Simulation summary

orthorhombic Pt2La3Ge2 [#71] | PET-OMat-S (machine-learned potential) | volume per atom 26 Å³/atom
orthorhombic HfTi5 [#38] | PET-OMat-S (machine-learned potential) | volume per atom 18 Å³/atom
orthorhombic indium monosulfide (InS) [#58], [001] axis strained uniaxially by +1.5% | DFT-r2SCAN | volume per atom 25 Å³/atom; vs lab value: unstrained InS (Pnnm): volume = 23.29 Å³/atom (diffraction)
tetragonal ZnCd2Se2Te [#119] | SevenNet-0 (machine-learned potential) | volume per atom 30 Å³/atom
monoclinic C12Cl8N4O2 [#12] | SevenNet-l3i5+D3(BJ) (machine-learned potential) | volume per atom 16 Å³/atom
CaLaZn [I4mm], -0.8% uniaxial strain along [100] | DFT-r2SCAN | volume per atom 31 Å³/atom
trigonal Ti3SnC2Se2 [#156] | DFT-PBEsol | volume per atom 15 Å³/atom
cubic TaSn2ScO6 [#225] | DFT-PBEsol | volume per atom 13 Å³/atom
trigonal manganese disulfide (MnS2) [#164], ε_biax = +3.6% in the (0001) plane | r²SCAN+rVV10 | volume per atom 19 Å³/atom; vs lab value: unstrained MnS2 (Pa-3): volume = 18.76 Å³/atom (diffraction)
MgVN2 [R-3m], spins alternating (0001) planes | DFT-PBEsol | volume per atom 9 Å³/atom
monoclinic MoTaCr2C4 [#10] | DFT-PBEsol | volume per atom 10 Å³/atom
monoclinic NiPt2Fe4Mn [#10], chemically ordered, Pmmm | DFT-r2SCAN | volume per atom 13 Å³/atom
A15 AuNb3, [001] axis strained uniaxially by +1.5% | DFT-r2SCAN | volume per atom 18 Å³/atom; vs lab value: unstrained AuNb3 (Pm-3n): volume = 17.73 Å³/atom (diffraction)
tetragonal IrV5Si2 [#115] | PET-OMat-S (machine-learned potential) | volume per atom 13 Å³/atom
rhombohedral cadmium telluride (CdTe) [#166] | PBEsol+D3 | volume per atom 30 Å³/atom; vs lab value: CdTe (F-43m): volume = 34.01 Å³/atom (diffraction)
MgLu3Rh3Cu2 [Amm2], -1.6% biaxial strain in the (001) plane | DFT-r2SCAN | volume per atom 18 Å³/atom
orthorhombic BiInHf4 [#65] | DFT-PBEsol | volume per atom 22 Å³/atom
tetragonal Al5Cu3Pt2 [#123] | DFT-PBEsol | volume per atom 14 Å³/atom
orthorhombic Pd4Pt2Cu2Ru [#44] | DFT-PBEsol | volume per atom 14 Å³/atom
hexagonal ordered Si0.5Ge0.5 [#186] | DFT-PBEsol | volume per atom 21 Å³/atom
thortveitite (Sc2Si2O7) [C2/m], at 2.5 GPa | DFT-HSE06 | volume per atom 11 Å³/atom; vs lab value: Sc2Si2O7 (C2/m) at ambient pressure: volume = 11.47 Å³/atom (diffraction)
CaSc2O4 [Pnma] | PET-OMat-S (machine-learned potential) | volume per atom 12 Å³/atom; vs lab value: volume = 12.20 Å³/atom (diffraction)
monoclinic Ba2ZnAsBi [#11], ε_biax = -1% in the (010) plane | DFT-PBEsol | volume per atom 34 Å³/atom
Sc4Se3Te3 [R-3m], +1.5% biaxial strain in the (0001) plane | rev-vdW-DF2 | volume per atom 27 Å³/atom
monoclinic TaYN2O [#14] | MACE-MPA-0 (machine-learned potential) | volume per atom 13 Å³/atom
orthorhombic AlGa6AsSb6 [#44] | PET-OMAD-S (machine-learned potential) | volume per atom 28 Å³/atom
orthorhombic Ru6WSi5 [#65] | DFT-r2SCAN | volume per atom 13 Å³/atom
triclinic C4H20B4Cl2N2O6 [#2], pressurized to 2 GPa | rVV10 | volume per atom 8 Å³/atom
tetragonal silver perrhenate (AgReO4) [#110] | r²SCAN+D3(BJ) | volume per atom 16 Å³/atom; vs lab value: AgReO4 (I41/a): volume = 14.18 Å³/atom (297 K, diffraction)
monoclinic Ag3CuTi4Zr4 [#8], ε_biax = +3% in the (010) plane | PET-OMat-S (machine-learned potential) | volume per atom 19 Å³/atom
orthorhombic GaAlAu6Sr4 [#42] | DFT-r2SCAN | volume per atom 25 Å³/atom
tetragonal Al5CoRu5Nb [#119], pressurized to 12 GPa | DFT-r2SCAN | volume per atom 13 Å³/atom